Simulation summary

According to GGA-PBEsol, LaMn2SiGeC in P4mm, No. 99 has an energy of formation of -0.49 eV/atom.
According to GGA-PBEsol, Mg2HgCdTe4 in P3m1, No. 156 has an energy of formation of -0.53 eV/atom.
According to LAK, M-yttrium orthotantalate in C2/c, No. 15 (remark: doubtful: it includes the strain energy of another functional's geometry) has an energy of formation of -3.66 eV/atom. In the lab, it shows a formation enthalpy of -2067 kJ/mol (powder, 298 K, oxide melt solution calorimetry).
At the N12 level, MnCo4Pd in P2/m, No. 10 (remark: doubtful: it includes the strain energy of another functional's geometry) shows an energy of formation of 0.11 eV/atom.
At the PET-MAD-S 1.6 (machine-learned potential) level, Ge6SiC in P3m1, No. 156 shows an energy of formation of 0.32 eV/atom.
At the HSE level, Co2AlSi2 in P-3m1, No. 164 shows an energy of formation of -0.36 eV/atom.
According to HSE, Pd3Cu3Ga2 in Pmmm, No. 47 has an energy of formation of -0.50 eV/atom.
According to vdW-DF2, BeTl2GeTe4 in Fmm2 (remark: doubtful: it includes the strain energy of another functional's geometry) has an energy of formation of -0.17 eV/atom.
At the r²SCAN level, Ga3BN2As2 in Pm, No. 6 (remark: doubtful: it includes the strain energy of another functional's geometry) shows an energy of formation of -0.15 eV/atom.
According to optB86b-vdW, CaNiSi3 in Cmmm, No. 65 (remark: doubtful: it includes the strain energy of another functional's geometry) has an energy of formation of -0.51 eV/atom.
According to r²SCAN, Mo3Ru3Ga2 in R3m, No. 160 has an energy of formation of -0.16 eV/atom.
According to GGA-PBEsol, Cd8SeTe7 in R3m has an energy of formation of -0.39 eV/atom.